Mo4SeS5Te2, sheet; hybrid DFT (HSE06) (remark: doubtful); electron affinity 3.95 eV
AsGa₄N₂P (#156), Cd at the Ga position (CdGa) (next to 4 N), dopant: Cd, 6.25%; DFT-PBE (remark: doubtful); electronic density of states near the Fermi level (within about 0.4 eV) 0.081 states/eV per atom
WMoSe4 (P-6m2), Sb substituting for Mo, 1 in 4; rev-vdW-DF2; ΔE_sub 4.65 eV
La₄Pb₃ (#220); SCAN (remark: doubtful: it includes the strain energy of another functional's geometry); formation energy per atom -0.89 eV per atom; vs lab value: formation enthalpy = -489.1 kJ/mol (300 K, direct isoperibol calorimetry)
ordered SnS₁.₅Se₀.₅ (#8), two-dimensional structure, 2-layer; HSE06@PBE; calculated E_gap 1.69 eV
ordered Zr₀.₂₅Ti₀.₇₅Si (#6), Al at the Si position (AlSi) (site 1 of 4), dopant: Al, 3.12%; DFT (r2SCAN); electronic density of states near the Fermi level (within about 0.4 eV) 0.358 states/eV per atom
BiSbV₃ (#166); PET-MAD-S 1.6 (machine-learned potential); atomic volume 18.3 Å³/atom
NbMnN (I41md), (110) surface, 6.0 Å film; DFT-PBE; electronic density of states near the Fermi level (within about 0.2 eV) 0.695 states/eV per atom; spin polarization ratio near the Fermi energy -22.80 %